Computed values

DFT (PBEsol) run on CrV2NbN4 [R3m, rhombohedral] finished: volume = 9.0 Å³ per atom
SG4 run on LuC2 [C2/m] finished: volume = 12.0 Å³ per atom
r2SCAN meta-GGA run on Ca2CdAuZn4 [Pm, monoclinic] finished: volume = 20.1 Å³ per atom
BEEF-vdW run on FeIr3 [Pm-3m, cubic], uniaxially strained by +1.6% along [001] finished: volume = 14.1 Å³ per atom
DFT (PBEsol) run on Ti4CoCu8Al3 [P4/mmm, tetragonal], at 8 GPa finished: volume = 12.5 Å³ per atom
DFT-LDA run on Mg6TiO8 [Fm-3m, cubic], uniaxially strained by +2% along [001] finished: volume = 9.7 Å³ per atom
MS-B86bl run on TaVSi [P4/nmm, tetragonal] finished: volume = 14.5 Å³ per atom
DFT (PBEsol) run on V2CuGa [Ama2] finished: volume = 13.2 Å³ per atom
r2SCAN meta-GGA run on wurtzstannite Cu2HgGeS4 finished: volume = 19.9 Å³ per atom; vs expt.: Cu2HgGeS4 (I-42m): volume 19.84 Å³/atom (diffraction)
r2SCAN meta-GGA run on Ag5Au7Sb4O16 [P2, monoclinic] finished: volume = 14.6 Å³ per atom
MACE-MPA-0 (machine-learned potential) run on Hg2GeTe4 [I-4], -3% biaxial strain in the (100) plane finished: volume = 33.9 Å³ per atom
DFT (PBEsol) run on BaPbMnZn2As2O2 [I4mm] finished: volume = 17.9 Å³ per atom
MS2 run on AuAgPd6In4 [P3m1, trigonal] finished: volume = 16.7 Å³ per atom
DFT (PBEsol) run on VSe [P63/mmc], +0.8% uniaxial strain along [1-100] (remark: not the ground state) finished: volume = 16.7 Å³ per atom; vs expt.: unstrained VSe (P63/mmc): volume 16.59 Å³/atom (diffraction)
HSE06 hybrid DFT run on SrCoAl2 [Cmcm, orthorhombic] finished: volume = 20.6 Å³ per atom
r2SCAN meta-GGA run on ordered Cs0.5Rb0.5InBr2 [P1, triclinic] finished: volume = 40.5 Å³ per atom